First-principles data

GGA-PBEsol run on delafossite PdCoO2 (space group R-3m, #166), (0001) biaxial strain, ε = +2% finished: theoretical Eg = 0.00 eV; vs lab value: unstrained PdCoO2 (delafossite, R-3m): band gap = 0 eV (metallic, no gap)